With GGA-PBE, we obtain for full-Heusler GaMnCo2 (-1.5% uniaxial deformation along [110]) a density of states within about 0.2 eV of the Fermi level of 0.580 states/eV per atom, a mean Fermi velocity of 1.937 10⁵ m/s, a spin polarisation near the Fermi level of 68.94 %, a largest spin moment on one atom of 2.733 μB, an energy relative to the unstrained cell of 1.810 meV/atom and a uniaxial stress, positive in tension of -3.382 GPa. Experiment gives unstrained GaMnCo2 (L21, Fm-3m) an ordered moment of 3 μB (for Mn).
Calculations on V2TaCN2 (Amm2, orthorhombic) (-0.8% isotropic strain within the (001) plane) with r²SCAN yield a volume of 9.4 Å³ per atom.
Calculations on In3GaN3As (Pm) (-3.6% uniaxial strain along [100]) with r²SCAN+D3(BJ) yield a calculated band gap of 0.00 eV.
Calculations on scheelite-type NaO4I (I41/a, tetragonal) with GGA-PBE yield a lattice constant a of 5.433 Å, a lattice constant c of 12.21 Å, a density of 3.943 g/cm³ and a mean distance to the nearest neighbour of 1.932 Å. Measurements on it find a = 5.32, c = 11.93 Å (scheelite type) and a density of 4.174 g/cm³ (H0_4, tetragonal).
Calculations on SnGeSi4O12 (C2, monoclinic) (-2% isotropic strain within the (001) plane) with PET-OMat-S (machine-learned potential) yield a volume of 13.7 Å³ per atom.
Calculations on PdCoLaSi2 (I-4m2, tetragonal) with GGA-PBEsol yield a density of 7.128 g/cm³, a mean distance to the nearest neighbour of 2.549 Å, a lattice constant a of 4.110 Å, a lattice constant c of 9.939 Å and a mean distance from the Pd site to its 4 nearest neighbours of 2.394 Å.
Calculations on SnMg2SiO6 (R3, rhombohedral) (-1.5% uniaxial deformation along [0001]) with LDA (remark: doubtful) yield a hole mass (harmonic mean over directions) of 2.268 m_e.
With GGA-PBEsol, we obtain for HfN (Fm-3m) (on the lattice of InN) a density of states within about 0.2 eV of the Fermi level of 0.337 states/eV per atom, a mean Fermi velocity of 10.12 10⁵ m/s, a shear modulus (Hill average) of 128.0 GPa, an elastic constant C12 of 82.66 GPa, an elastic constant C44 of 106.0 GPa and a transverse speed of sound in a polycrystal of 3.163 km/s. In the lab, unstrained HfN (Fm-3m) shows a C12 of 119 GPa (295 K, neutron scattering) and a C44 of 150 GPa (295 K, neutron scattering). In the lab, unstrained HfN (rock salt, Fm-3m) shows a shear modulus of 174 GPa.
Calculations on InGaAlN3 (Cm) with SevenNet-0 (machine-learned potential) yield a volume of 12.7 Å³ per atom.
With LDA, we obtain for GaScCu2O4 (P-3m1, trigonal) an elastic constant C33 of 471.3 GPa, an elastic constant C44 of 24.60 GPa, a Poisson's ratio (Hill average) of 0.354, a longitudinal speed of sound in a polycrystal of 6.567 km/s, a transverse speed of sound in a polycrystal of 3.120 km/s and an elastic Debye temperature of 463.1 K.
With PBEsol+D3(BJ), we obtain for CuS (copper(II) sulphide) (P42/mmc, tetragonal) (+1% isotropic strain within the (001) plane) a density of states within about 0.2 eV of the Fermi level of 0.379 states/eV per atom and a mean Fermi velocity of 6.451 10⁵ m/s.
Calculations on ZrSi3 (I4/mmm) with GGA-PBE yield a formation energy of -0.19 eV per atom.
With HSE, we obtain for wurtzite magnesium monoxide (lattice parameters set to ZnO values) a calculated smallest direct gap of 5.309 eV. As measured, unstrained MgO (Fm-3m) has a band gap of 7.6 eV.
Calculations on TiSi3O8 (C2/m, monoclinic) with GGA-PBE (remark: without LO-TO splitting) yield a highest zone-center phonon of 862 cm⁻¹.
Calculations on TiSi2C3 (I-4m2, tetragonal) (-2% isotropic strain within the (001) plane) with GGA-PBE yield a strain normal to the (001) plane of 1.573 %.
With GGA-PBE, we obtain for Sn3SiGe4 (P3m1, trigonal) (-1% isotropic strain within the (11-20) plane) a volume of 27.6 Å³ per atom.